Relaxed structures from a DFT study of Ru on Y's site in YOF (R-3m)

They can include metastable forms and reference structures, such as a clean host or a free molecule. Learned potentials proposed many of the starting structures, and made any amorphous part.

A periodic cell (F22O22RuY21, net moment 3 μB), relaxed in HSE06 with forces of up to 0.13 eV/Å left:
66
Lattice="7.5924 -6.5752 0 -7.5924 -2.1917 6.2998 -1.8981 -7.6711 -6.2998" pbc="T T T"
F -0.03 -8.78 -5.591
Y -1.897 -9.962 -4.616
Y 3.731 -13.125 -4.505
Y 1.901 -9.859 -4.527
O 0.002 -10.981 -3.965
O 3.798 -10.933 -4.014
O 1.906 -7.655 -4.004
O -1.849 -7.699 -3.944
O -3.975 -6.487 -2.36
O 0.019 -13.178 -2.274
O -1.909 -9.857 -2.287
O 1.913 -9.86 -2.261
O 5.698 -9.844 -2.309
O -0.015 -6.592 -2.288
Ru -1.289 -8.035 -2.167
Y -3.843 -10.955 -1.712
Y 0.063 -11.036 -1.722
Y 3.826 -11.014 -1.724
Y -5.64 -7.694 -1.741
Y 1.987 -7.683 -1.74
Y 5.687 -7.663 -1.735
Y -0.051 -4.372 -1.717
F -1.887 -12.055 -0.708
F -5.709 -12.045 -0.662
F -7.586 -8.791 -0.665
F -0.061 -8.761 -0.673
F 3.828 -8.734 -0.662
F 1.886 -5.514 -0.711
F -0.023 -2.212 -0.671
F 1.864 -12.035 -0.631
F -3.953 -8.866 -0.617
F -1.893 -5.298 -0.598
F -1.893 -14.297 0.718
F -3.782 -11 0.708
F -0.026 -10.95 0.7
F 1.854 -7.705 0.662
F 5.762 -7.65 0.737
F -5.726 -7.634 0.707
F -3.846 -4.369 0.73
F 0.067 -4.385 0.708
F 3.775 -4.387 0.715
F -1.904 -7.66 0.832
Y 3.784 -8.795 1.746
Y -7.517 -8.728 1.667
Y -3.763 -8.745 1.7
Y -1.919 -5.512 1.729
Y -1.913 -12.047 1.756
Y -0.037 -8.749 1.774
Y -5.713 -5.464 1.771
Y 1.9 -5.511 1.762
O -1.905 -9.869 2.315
O 1.862 -9.857 2.314
O -7.6 -6.601 2.318
O -3.832 -6.561 2.319
O 0.007 -6.561 2.33
O 3.765 -6.629 2.263
O -1.875 -3.298 2.301
O -3.785 -8.764 4.001
O -0.017 -8.759 4.032
O -5.724 -5.472 4.036
O -1.922 -5.48 4.023
O -3.815 -2.234 3.98
Y -3.812 -6.572 4.565
Y -0.019 -6.566 4.571
Y -5.707 -3.286 4.555
F -1.921 -7.663 5.624

A periodic cell (F22O22RuY21, charge -1, net moment 2 μB), relaxed in HSE06:
66
Lattice="7.5924 -6.5752 0 -7.5924 -2.1917 6.2998 -1.8981 -7.6711 -6.2998" pbc="T T T"
F 0.004 -8.796 -5.618
Y -1.877 -9.9 -4.587
Y 3.761 -13.142 -4.487
Y 1.906 -9.862 -4.527
O 0.026 -10.994 -3.983
O 3.81 -10.934 -4.015
O -1.906 -7.659 -4.033
O 1.927 -7.665 -4.022
O 0.014 -13.167 -2.269
O -1.905 -9.914 -2.299
O 1.937 -9.875 -2.267
O 5.7 -9.842 -2.303
O 0.025 -6.568 -2.305
O -4.018 -6.463 -2.347
Ru -1.152 -8.121 -2.248
Y 1.937 -7.698 -1.754
Y 0.057 -10.994 -1.734
Y 3.826 -11.014 -1.72
Y -3.827 -10.939 -1.722
Y -5.65 -7.686 -1.733
Y 5.677 -7.665 -1.728
Y -0.053 -4.392 -1.713
F -5.696 -12.054 -0.675
F -1.889 -12.054 -0.706
F -7.594 -8.796 -0.669
F 3.807 -8.747 -0.671
F 1.892 -5.505 -0.694
F -0.021 -2.2 -0.67
F 1.846 -12.025 -0.609
F -3.97 -8.868 -0.61
F -0.031 -8.786 -0.586
F -1.894 -5.287 -0.586
F -1.888 -14.253 0.686
F -3.774 -11.005 0.701
F -0.038 -10.968 0.722
F 1.871 -7.692 0.677
F 5.713 -7.672 0.705
F -5.738 -7.635 0.715
F -3.852 -4.369 0.736
F 0.066 -4.371 0.719
F 3.787 -4.389 0.704
F -1.915 -7.648 0.893
Y -7.557 -8.766 1.692
Y 3.781 -8.789 1.742
Y -3.769 -8.744 1.702
Y -1.918 -5.501 1.73
Y -1.91 -12.053 1.754
Y -0.047 -8.743 1.765
Y -5.729 -5.47 1.772
Y 1.91 -5.505 1.763
O -1.912 -9.874 2.323
O 1.853 -9.859 2.315
O -7.608 -6.601 2.321
O -3.846 -6.553 2.329
O 0.014 -6.551 2.333
O 3.766 -6.631 2.272
O -1.884 -3.287 2.294
O -3.798 -8.764 4.005
O -0.022 -8.757 4.031
O -5.729 -5.476 4.041
O -1.916 -5.478 4.016
O -3.823 -2.234 3.98
Y -3.812 -6.575 4.57
Y -0.013 -6.56 4.577
Y -5.712 -3.287 4.556
F -1.918 -7.663 5.618

A periodic cell (F22O22RuY21, charge -2, net moment 1 μB), relaxed in HSE06 with forces of up to 0.12 eV/Å left:
66
Lattice="7.5924 -6.5752 0 -7.5924 -2.1917 6.2998 -1.8981 -7.6711 -6.2998" pbc="T T T"
F 0.047 -8.782 -5.638
Y 1.939 -9.87 -4.552
Y 3.817 -13.191 -4.53
Y -1.922 -9.842 -4.537
O -1.822 -7.642 -4.129
O 3.838 -10.962 -4.008
O 0.041 -10.932 -3.997
O 1.96 -7.708 -4.027
O 0.253 -6.441 -2.351
O 0.009 -13.131 -2.275
O -1.881 -9.998 -2.314
O -5.747 -9.897 -2.278
O 1.949 -9.879 -2.31
O 5.702 -9.835 -2.311
Ru -2.695 -8.14 -2.331
O -3.891 -6.502 -2.297
Y -3.818 -10.959 -1.773
Y 3.845 -10.96 -1.726
Y 0.036 -10.916 -1.726
Y -5.698 -7.693 -1.749
Y 1.88 -7.672 -1.733
Y 5.697 -7.669 -1.747
Y -0.014 -4.419 -1.727
F -5.676 -12.076 -0.697
F -1.905 -12.072 -0.69
F 1.87 -12.045 -0.658
F -7.593 -8.759 -0.7
F 3.812 -8.775 -0.674
F -0.017 -2.159 -0.672
F -3.808 -8.772 -0.598
F 0.17 -8.845 -0.623
F 1.97 -5.433 -0.613
F -1.885 -5.283 -0.6
F -1.882 -14.229 0.672
F -3.774 -10.977 0.663
F -0.026 -10.971 0.705
F -5.698 -7.662 0.701
F 5.663 -7.675 0.667
F 1.929 -7.639 0.709
F -3.867 -4.376 0.711
F 3.848 -4.373 0.714
F 0.058 -4.348 0.722
F -1.892 -7.658 0.886
Y -1.893 -12.055 1.734
Y -3.766 -8.751 1.75
Y -0.019 -8.734 1.698
Y -1.903 -5.508 1.704
Y -7.538 -8.75 1.805
Y 3.805 -8.753 1.767
Y -5.716 -5.458 1.757
Y 1.91 -5.446 1.761
O -1.898 -9.872 2.305
O 1.873 -9.847 2.302
O -3.833 -6.554 2.321
O 3.751 -6.573 2.297
O -7.604 -6.532 2.284
O 0.033 -6.544 2.311
O -1.937 -3.338 2.265
O -3.777 -8.755 4.017
O -0.016 -8.746 4
O -5.706 -5.462 4.025
O -1.901 -5.496 4
Y -3.805 -6.571 4.566
Y 0.007 -6.554 4.566
Y -5.731 -3.283 4.568
F -1.891 -7.667 5.621

A periodic cell (F22O22RuY21, charge -3), relaxed in HSE06 with forces of up to 0.15 eV/Å left:
66
Lattice="7.5924 -6.5752 0 -7.5924 -2.1917 6.2998 -1.8981 -7.6711 -6.2998" pbc="T T T"
F 0.049 -8.775 -5.634
Y 1.946 -9.873 -4.562
Y 3.82 -13.217 -4.488
Y -1.939 -9.83 -4.499
O -1.832 -7.653 -4.106
O 0.071 -10.937 -4.009
O 3.845 -10.938 -4.01
O 1.955 -7.705 -4.022
Ru -2.818 -8.214 -2.354
O 0.008 -13.134 -2.283
O -1.829 -10.058 -2.309
O 1.954 -9.866 -2.312
O 5.711 -9.825 -2.306
O -3.917 -6.434 -2.287
O 0.264 -6.43 -2.347
Y -3.791 -10.892 -1.8
Y -5.631 -7.708 -1.778
Y 0.052 -10.933 -1.736
Y 3.844 -10.947 -1.725
Y 1.882 -7.671 -1.727
Y 5.701 -7.659 -1.745
Y -0.009 -4.409 -1.72
F -5.674 -12.068 -0.696
F -1.903 -12.096 -0.662
F -7.596 -8.765 -0.695
F 3.809 -8.76 -0.676
F -0.014 -2.156 -0.678
F 1.86 -12.035 -0.627
F -3.87 -8.8 -0.578
F 0.179 -8.849 -0.621
F 1.981 -5.431 -0.616
F -1.877 -5.275 -0.598
F 5.661 -7.678 0.637
F -1.872 -14.24 0.686
F -3.766 -10.966 0.673
F -0.037 -10.966 0.714
F -5.707 -7.656 0.721
F 1.919 -7.642 0.702
F -3.869 -4.376 0.707
F 0.065 -4.354 0.714
F 3.862 -4.365 0.698
F -1.901 -7.67 0.877
Y -1.897 -12.054 1.732
Y -0.014 -8.735 1.695
Y -1.9 -5.515 1.707
Y -7.559 -8.758 1.809
Y -3.773 -8.75 1.757
Y 3.834 -8.737 1.783
Y -5.716 -5.457 1.755
Y 1.907 -5.437 1.76
O -1.941 -3.373 2.233
O -1.901 -9.868 2.307
O 1.864 -9.853 2.293
O -3.833 -6.554 2.32
O 0.034 -6.553 2.302
O 3.722 -6.56 2.264
O -7.609 -6.529 2.293
O -3.776 -8.747 4.018
O -0.015 -8.745 3.995
O -5.7 -5.464 4.027
O -1.889 -5.501 3.992
O -3.884 -2.246 4.007
Y -3.784 -6.553 4.571
Y 0.017 -6.545 4.566
Y -5.731 -3.282 4.567
F -1.879 -7.668 5.612

A periodic cell (F22O22RuY21, charge +1, net moment 2 μB), relaxed in HSE06 with forces of up to 0.19 eV/Å left:
66
Lattice="7.5924 -6.5752 0 -7.5924 -2.1917 6.2998 -1.8981 -7.6711 -6.2998" pbc="T T T"
F -0.033 -8.78 -5.569
Y 3.755 -13.158 -4.611
Y -1.886 -9.838 -4.565
Y 1.908 -9.872 -4.547
O 1.938 -14.203 -3.965
O -1.894 -7.552 -3.968
O 1.903 -7.647 -4.001
O 3.811 -11.093 -3.929
O -0.047 -10.935 -3.919
O -0.005 -13.177 -2.283
O 1.977 -9.874 -2.347
O 5.703 -9.804 -2.338
O -1.901 -9.474 -2.271
O -3.664 -6.841 -2.16
O -0.094 -6.849 -2.19
Ru -1.886 -7.541 -1.985
Y 5.716 -7.639 -1.783
Y -3.845 -10.93 -1.721
Y 0.066 -10.936 -1.697
Y 3.843 -10.943 -1.716
Y -5.716 -7.745 -1.702
Y 1.949 -7.735 -1.706
Y 0.007 -4.35 -1.696
F -1.909 -11.891 -0.864
F 1.976 -12.052 -0.794
F 1.841 -5.496 -0.777
F -1.866 -5.337 -0.759
F -5.695 -12.009 -0.69
F -7.568 -8.813 -0.659
F 3.828 -8.803 -0.681
F 0.01 -2.203 -0.703
F -4.12 -9.014 -0.53
F 0.326 -9.004 -0.534
F -1.888 -7.662 0.242
F -1.861 -14.157 0.615
F 0 -11.196 0.717
F 5.74 -7.657 0.694
F -5.762 -7.58 0.701
F 1.999 -7.585 0.723
F -3.779 -4.386 0.724
F 0.038 -4.353 0.711
F 3.731 -4.361 0.683
F -3.761 -11.13 0.794
Y -7.532 -8.768 1.704
Y -3.78 -8.785 1.7
Y 0.017 -8.756 1.688
Y 3.795 -8.76 1.736
Y -1.891 -5.463 1.711
Y -1.879 -12.081 1.76
Y -5.684 -5.499 1.752
Y 1.891 -5.472 1.773
O -1.867 -9.813 2.23
O -0.037 -6.585 2.248
O 1.872 -9.869 2.253
O -3.747 -6.617 2.254
O -1.832 -3.258 2.337
O -7.585 -6.689 2.417
O -3.846 -2.215 3.931
O -3.775 -8.785 4.007
O 0.005 -8.739 4
O -5.671 -5.474 3.983
O -1.919 -5.472 3.988
Y -3.787 -6.586 4.527
Y -0.021 -6.552 4.53
Y -5.708 -3.288 4.522
F -1.909 -7.647 5.646

A periodic cell (F22O22RuY21, charge +1), relaxed in HSE06 with forces of up to 0.10 eV/Å left:
66
Lattice="7.5924 -6.5752 0 -7.5924 -2.1917 6.2998 -1.8981 -7.6711 -6.2998" pbc="T T T"
F 0.001 -8.805 -5.603
Y 3.799 -13.162 -4.611
Y -1.879 -9.867 -4.598
Y 1.902 -9.875 -4.539
O 3.803 -11.068 -3.954
O -1.89 -7.653 -4.032
O 1.866 -7.633 -3.976
O 1.98 -14.191 -3.931
O -0.033 -10.934 -3.903
O 0.013 -13.186 -2.271
O 1.977 -9.873 -2.336
O 5.7 -9.807 -2.349
O -1.884 -9.534 -2.237
O -0.242 -6.759 -2.227
O -3.513 -6.744 -2.213
Ru -1.88 -7.673 -2.009
Y 5.704 -7.639 -1.782
Y -3.857 -10.969 -1.715
Y 0.091 -10.962 -1.689
Y 3.872 -10.946 -1.716
Y -5.692 -7.739 -1.702
Y 1.938 -7.723 -1.717
Y -0.027 -4.364 -1.699
F -1.909 -11.917 -0.853
F 2.008 -12.079 -0.821
F 1.81 -5.534 -0.824
F -5.679 -12.021 -0.704
F -7.565 -8.806 -0.674
F 3.799 -8.797 -0.697
F -0.002 -2.205 -0.7
F -4.062 -8.959 -0.582
F 0.308 -8.948 -0.569
F -1.871 -5.199 -0.594
F -1.878 -7.687 0.342
F -1.866 -14.179 0.63
F 0.013 -11.171 0.691
F 5.698 -7.686 0.671
F -5.75 -7.592 0.696
F 2.013 -7.572 0.741
F 3.705 -4.372 0.672
F 0.102 -4.349 0.727
F -3.783 -11.087 0.782
F -3.824 -4.359 0.76
Y -7.571 -8.768 1.693
Y -3.778 -8.77 1.697
Y 3.798 -8.762 1.74
Y -0.004 -8.738 1.687
Y -1.894 -5.47 1.709
Y -1.883 -12.074 1.752
Y -5.692 -5.496 1.769
Y 1.91 -5.47 1.792
O -1.873 -9.829 2.231
O 1.855 -9.858 2.262
O -3.762 -6.612 2.264
O -0.021 -6.572 2.266
O -1.829 -3.267 2.344
O -7.587 -6.67 2.396
O -3.841 -2.213 3.943
O -3.78 -8.788 3.999
O -0.009 -8.739 4.003
O -5.685 -5.475 3.993
O -1.924 -5.486 3.999
Y -3.799 -6.592 4.531
Y -0.021 -6.559 4.531
Y -5.717 -3.285 4.519
F -1.912 -7.658 5.641

A periodic cell (F22O22RuY21, charge +3, net moment 2 μB), relaxed in DD-RSH-CAM with forces of up to 0.11 eV/Å left:
66
Lattice="7.5924 -6.5752 0 -7.5924 -2.1917 6.2998 -1.8981 -7.6711 -6.2998" pbc="T T T"
F -0.062 -8.776 -5.569
Y 3.731 -13.124 -4.733
Y -1.888 -9.9 -4.671
Y 1.869 -9.874 -4.501
O 2.023 -14.166 -3.875
O 3.805 -11.124 -3.911
O -1.924 -7.628 -3.934
O 1.789 -7.622 -3.922
O -0.072 -10.901 -3.834
O 5.698 -9.746 -2.38
O -0.009 -13.209 -2.26
O 2.007 -9.871 -2.312
O -1.892 -9.387 -2.124
O -0.382 -6.826 -2.103
Ru -1.894 -7.665 -2.021
O -3.394 -6.802 -2.048
Y -3.954 -11.022 -1.655
Y 3.894 -10.853 -1.686
Y -5.76 -7.788 -1.671
Y 1.995 -7.748 -1.662
Y -0.024 -4.264 -1.69
Y 0.179 -11.027 -1.637
F 2.08 -12.132 -0.878
F -1.927 -11.828 -0.889
F 1.726 -5.566 -0.93
F -5.738 -12.034 -0.662
F -7.576 -8.813 -0.669
F 3.827 -8.772 -0.674
F -0.012 -2.187 -0.701
F -4.113 -8.999 -0.558
F -1.853 -5.088 -0.58
F 0.354 -8.996 -0.543
F -1.865 -7.67 0.012
F -1.893 -14.19 0.601
F 0.039 -11.256 0.686
F -5.788 -7.601 0.7
F 5.74 -7.648 0.683
F 3.665 -4.4 0.681
F 0.148 -4.31 0.728
F -3.834 -11.116 0.832
F 2.047 -7.532 0.762
F -3.828 -4.335 0.784
Y -7.564 -8.742 1.604
Y -1.893 -12.067 1.739
Y -3.841 -8.802 1.72
Y 0.022 -8.737 1.693
Y -1.915 -5.42 1.731
Y 3.802 -8.748 1.762
Y -5.681 -5.495 1.769
Y 1.889 -5.464 1.823
O -1.878 -9.783 2.176
O -3.753 -6.632 2.233
O -0.063 -6.555 2.239
O 1.849 -9.85 2.256
O -7.618 -6.729 2.434
O -1.796 -3.23 2.396
O -3.792 -8.805 3.991
O -0.012 -8.717 3.992
O -5.694 -5.455 3.973
O -1.974 -5.48 4.006
O -3.872 -2.232 3.951
Y -1.883 -9.793 4.479
Y -3.839 -6.606 4.505
Y -0.062 -6.547 4.506
Y -5.74 -3.283 4.505
F -1.952 -7.639 5.615

A periodic cell (F22O22RuY21, charge +2, net moment 1 μB), relaxed in DD-RSH-CAM with forces of up to 0.27 eV/Å left:
66
Lattice="7.5924 -6.5752 0 -7.5924 -2.1917 6.2998 -1.8981 -7.6711 -6.2998" pbc="T T T"
F -0.045 -8.788 -5.571
Y 3.76 -13.143 -4.693
Y -1.886 -9.875 -4.61
Y 1.883 -9.875 -4.52
O -1.934 -7.632 -3.981
O 1.831 -7.628 -3.954
O 2.012 -14.168 -3.877
O 3.8 -11.112 -3.912
O -0.043 -10.925 -3.87
O 5.69 -9.763 -2.369
O -0.014 -13.197 -2.262
O 1.982 -9.86 -2.325
O -1.851 -9.466 -2.215
O -0.304 -6.823 -2.197
O -3.428 -6.79 -2.058
Ru -1.915 -7.656 -2.028
Y 5.699 -7.617 -1.802
Y -3.907 -10.991 -1.685
Y 0.119 -10.977 -1.663
Y 3.869 -10.864 -1.688
Y -5.759 -7.77 -1.665
Y 1.946 -7.724 -1.691
Y -0.029 -4.308 -1.687
F 2.045 -12.108 -0.863
F -1.929 -11.877 -0.86
F 1.762 -5.54 -0.882
F -5.714 -12.024 -0.677
F -7.578 -8.811 -0.658
F 3.801 -8.777 -0.685
F -0.015 -2.199 -0.698
F -4.107 -8.995 -0.564
F -1.865 -5.103 -0.586
F 0.359 -8.985 -0.532
F -1.866 -7.673 0.112
F -1.889 -14.18 0.616
F 0.024 -11.223 0.688
F 5.707 -7.663 0.675
F -5.783 -7.595 0.707
F 3.688 -4.394 0.676
F 0.127 -4.324 0.741
F -3.811 -11.112 0.818
F 2.039 -7.536 0.763
F -3.841 -4.341 0.775
Y -1.892 -12.07 1.743
Y -7.582 -8.76 1.675
Y -3.822 -8.792 1.706
Y 0.009 -8.735 1.691
Y -1.91 -5.436 1.716
Y 3.794 -8.749 1.757
Y -5.694 -5.491 1.77
Y 1.898 -5.462 1.815
O -1.878 -9.794 2.199
O -3.757 -6.622 2.243
O 1.845 -9.849 2.266
O -0.055 -6.562 2.252
O -7.61 -6.692 2.423
O -1.825 -3.246 2.372
O -3.791 -8.789 3.993
O -0.018 -8.723 4.001
O -5.693 -5.46 3.981
O -1.957 -5.481 4.001
O -3.869 -2.223 3.951
Y -3.828 -6.594 4.516
Y -0.05 -6.546 4.521
Y -5.739 -3.284 4.52
F -1.938 -7.642 5.631

A periodic cell (F22O22RuY21, charge +1), relaxed in DD-RSH-CAM with forces of up to 0.12 eV/Å left:
66
Lattice="7.5924 -6.5752 0 -7.5924 -2.1917 6.2998 -1.8981 -7.6711 -6.2998" pbc="T T T"
F -0.008 -8.804 -5.605
Y 3.802 -13.168 -4.614
Y -1.879 -9.869 -4.598
Y 1.904 -9.876 -4.538
O 3.803 -11.072 -3.953
O -1.892 -7.661 -4.034
O 1.861 -7.636 -3.971
O 1.98 -14.195 -3.922
O -0.026 -10.93 -3.898
O 5.698 -9.799 -2.362
O 0.008 -13.183 -2.271
O 1.976 -9.871 -2.331
O -1.885 -9.536 -2.245
O -3.494 -6.752 -2.216
O -0.264 -6.768 -2.232
Ru -1.883 -7.68 -2.029
Y 5.704 -7.64 -1.784
Y -3.857 -10.97 -1.718
Y 0.095 -10.961 -1.688
Y 3.872 -10.935 -1.717
Y -5.689 -7.741 -1.697
Y 1.937 -7.723 -1.715
Y -0.025 -4.35 -1.699
F 1.801 -5.539 -0.854
F 2.017 -12.09 -0.837
F -1.911 -11.917 -0.829
F -5.679 -12.027 -0.696
F -7.554 -8.805 -0.672
F 3.805 -8.799 -0.696
F -0.012 -2.209 -0.701
F -4.065 -8.967 -0.581
F 0.306 -8.953 -0.565
F -1.868 -5.152 -0.594
F -1.887 -7.661 0.335
F -1.866 -14.19 0.63
F 0.026 -11.171 0.692
F 5.701 -7.677 0.675
F -5.75 -7.596 0.703
F 2.017 -7.57 0.739
F 3.702 -4.384 0.674
F 0.123 -4.349 0.729
F -3.789 -11.081 0.792
F -3.838 -4.365 0.763
Y -1.885 -12.071 1.741
Y -7.578 -8.771 1.69
Y -3.785 -8.774 1.698
Y 3.8 -8.764 1.741
Y 0.001 -8.739 1.688
Y -1.896 -5.478 1.705
Y -5.69 -5.495 1.773
Y 1.912 -5.469 1.8
O -1.869 -9.822 2.228
O 1.857 -9.851 2.269
O -3.763 -6.612 2.272
O -0.022 -6.573 2.268
O -1.829 -3.271 2.34
O -7.591 -6.671 2.398
O -3.836 -2.22 3.945
O -3.777 -8.79 3.995
O -0.009 -8.738 4.004
O -5.685 -5.467 3.992
O -1.922 -5.488 3.997
Y -3.802 -6.592 4.533
Y -0.019 -6.558 4.532
Y -5.717 -3.284 4.524
F -1.915 -7.652 5.641

A periodic cell (F22O22RuY21, net moment 3 μB), relaxed in DD-RSH-CAM:
66
Lattice="7.5924 -6.5752 0 -7.5924 -2.1917 6.2998 -1.8981 -7.6711 -6.2998" pbc="T T T"
F -0.027 -8.781 -5.592
Y -1.896 -9.957 -4.621
Y 3.737 -13.129 -4.508
Y 1.901 -9.858 -4.531
O 0.003 -10.982 -3.964
O 3.798 -10.932 -4.013
O 1.907 -7.654 -4.002
O -1.837 -7.707 -3.937
O -4.001 -6.473 -2.37
O 0.017 -13.178 -2.278
O -1.902 -9.857 -2.295
O 1.91 -9.856 -2.265
O 5.697 -9.844 -2.311
O -0.013 -6.597 -2.294
Ru -1.279 -8.041 -2.168
Y -3.841 -10.953 -1.712
Y 0.064 -11.04 -1.72
Y 3.821 -11.011 -1.722
Y -5.646 -7.694 -1.741
Y 1.989 -7.678 -1.739
Y 5.691 -7.662 -1.734
Y -0.05 -4.373 -1.718
F -1.884 -12.059 -0.712
F -5.705 -12.046 -0.664
F -7.586 -8.794 -0.665
F -0.066 -8.759 -0.682
F 3.828 -8.729 -0.665
F 1.89 -5.513 -0.715
F -0.022 -2.215 -0.673
F 1.857 -12.033 -0.63
F -3.971 -8.875 -0.61
F -1.893 -5.278 -0.591
F -1.892 -14.299 0.719
F -3.78 -11.002 0.71
F -0.027 -10.948 0.701
F 1.853 -7.704 0.661
F 5.765 -7.651 0.738
F -5.732 -7.636 0.713
F -3.85 -4.365 0.735
F 0.07 -4.38 0.712
F 3.778 -4.388 0.719
F -1.902 -7.662 0.859
Y 3.784 -8.795 1.744
Y -7.522 -8.728 1.664
Y -3.761 -8.745 1.701
Y -1.921 -5.513 1.731
Y -1.911 -12.048 1.754
Y -0.037 -8.75 1.772
Y -5.713 -5.463 1.769
Y 1.901 -5.512 1.759
O -1.905 -9.873 2.318
O 1.862 -9.856 2.317
O -7.599 -6.601 2.32
O -3.835 -6.56 2.322
O 0.01 -6.56 2.332
O 3.764 -6.631 2.263
O -1.872 -3.299 2.301
O -3.784 -8.764 4
O -0.014 -8.76 4.028
O -5.723 -5.473 4.032
O -1.919 -5.478 4.02
O -3.815 -2.235 3.977
Y -3.809 -6.57 4.565
Y -0.021 -6.57 4.572
Y -5.706 -3.289 4.558
F -1.921 -7.664 5.619

A periodic cell (F22O22RuY21, charge -1, net moment 2 μB), relaxed in DD-RSH-CAM with forces of up to 0.14 eV/Å left:
66
Lattice="7.5924 -6.5752 0 -7.5924 -2.1917 6.2998 -1.8981 -7.6711 -6.2998" pbc="T T T"
F 0.003 -8.791 -5.61
Y -1.876 -9.904 -4.576
Y 3.772 -13.144 -4.487
Y 1.909 -9.865 -4.534
O 0.035 -10.994 -3.978
O 3.814 -10.931 -4.013
O -1.874 -7.662 -4.03
O 1.922 -7.667 -4.026
O -4.05 -6.442 -2.357
O 0.015 -13.178 -2.275
O -1.9 -9.959 -2.301
O 1.92 -9.867 -2.271
O 5.697 -9.843 -2.307
O 0.041 -6.562 -2.331
Ru -1.168 -8.131 -2.235
Y 1.94 -7.682 -1.762
Y 0.056 -11.025 -1.73
Y 3.817 -10.999 -1.718
Y -3.827 -10.95 -1.724
Y -5.655 -7.692 -1.735
Y 5.682 -7.667 -1.728
Y -0.051 -4.393 -1.714
F -5.698 -12.057 -0.674
F -1.887 -12.074 -0.703
F -7.594 -8.798 -0.673
F 3.806 -8.737 -0.673
F 1.898 -5.501 -0.695
F -0.02 -2.198 -0.665
F 1.842 -12.023 -0.605
F -3.994 -8.885 -0.599
F -0.036 -8.79 -0.606
F -1.898 -5.255 -0.576
F -1.884 -14.253 0.686
F -3.772 -11.009 0.704
F -0.04 -10.964 0.722
F 1.869 -7.69 0.672
F 5.718 -7.671 0.711
F -5.737 -7.628 0.717
F -3.858 -4.365 0.74
F 0.071 -4.367 0.725
F 3.794 -4.391 0.708
F -1.916 -7.65 0.929
Y 3.78 -8.791 1.741
Y -7.546 -8.737 1.678
Y -3.771 -8.744 1.71
Y -1.916 -5.496 1.736
Y -1.906 -12.048 1.753
Y -0.047 -8.745 1.763
Y -5.728 -5.463 1.774
Y 1.91 -5.504 1.757
O -1.914 -9.874 2.323
O 1.853 -9.856 2.317
O -7.607 -6.588 2.317
O -3.847 -6.551 2.327
O 0.02 -6.554 2.329
O 3.77 -6.633 2.271
O -1.89 -3.286 2.294
O -3.796 -8.762 4.005
O -0.021 -8.758 4.028
O -5.727 -5.475 4.038
O -1.916 -5.484 4.015
O -3.823 -2.236 3.977
Y -3.812 -6.571 4.567
Y -0.018 -6.566 4.57
Y -5.713 -3.292 4.559
F -1.917 -7.665 5.613

A periodic cell (F22O22RuY21, charge -2, net moment 1 μB), relaxed in DD-RSH-CAM:
66
Lattice="7.5924 -6.5752 0 -7.5924 -2.1917 6.2998 -1.8981 -7.6711 -6.2998" pbc="T T T"
F 0.049 -8.784 -5.642
Y 1.941 -9.874 -4.557
Y 3.814 -13.18 -4.542
Y -1.913 -9.852 -4.55
O -1.836 -7.652 -4.135
O 3.841 -10.961 -4.005
O 0.044 -10.932 -3.998
O 1.957 -7.714 -4.026
O 0.289 -6.421 -2.36
O 0.01 -13.131 -2.279
O -1.89 -10.017 -2.337
O -5.742 -9.893 -2.284
O 1.947 -9.879 -2.316
O 5.7 -9.836 -2.314
Ru -2.7 -8.143 -2.305
O -3.912 -6.501 -2.318
Y -3.82 -10.968 -1.772
Y 3.839 -10.959 -1.728
Y 0.037 -10.921 -1.729
Y -5.707 -7.688 -1.749
Y 1.894 -7.673 -1.731
Y 5.695 -7.668 -1.749
Y -0.008 -4.408 -1.726
F -5.675 -12.078 -0.702
F -1.903 -12.075 -0.691
F 1.868 -12.046 -0.654
F -7.595 -8.76 -0.707
F 3.816 -8.776 -0.674
F -0.018 -2.153 -0.676
F 0.197 -8.863 -0.613
F -3.827 -8.781 -0.589
F 1.978 -5.426 -0.608
F -1.886 -5.252 -0.588
F -1.883 -14.226 0.669
F -3.773 -10.982 0.665
F -0.028 -10.973 0.708
F -5.706 -7.662 0.707
F 5.662 -7.674 0.673
F 1.93 -7.637 0.713
F -3.871 -4.377 0.714
F 3.851 -4.372 0.715
F 0.061 -4.346 0.725
F -1.892 -7.657 0.931
Y -1.893 -12.054 1.732
Y -0.019 -8.734 1.706
Y -1.904 -5.506 1.712
Y -7.544 -8.753 1.804
Y -3.768 -8.751 1.752
Y 3.795 -8.757 1.762
Y -5.719 -5.459 1.757
Y 1.913 -5.446 1.759
O -1.899 -9.877 2.306
O 1.87 -9.848 2.303
O -3.839 -6.552 2.322
O 3.757 -6.577 2.296
O -7.61 -6.532 2.286
O 0.038 -6.541 2.311
O -1.938 -3.33 2.264
O -3.776 -8.753 4.016
O -0.015 -8.748 4.001
O -5.706 -5.458 4.023
O -1.898 -5.495 3.999
Y -3.805 -6.569 4.564
Y 0.007 -6.555 4.563
Y -5.726 -3.281 4.566
F -1.89 -7.668 5.616
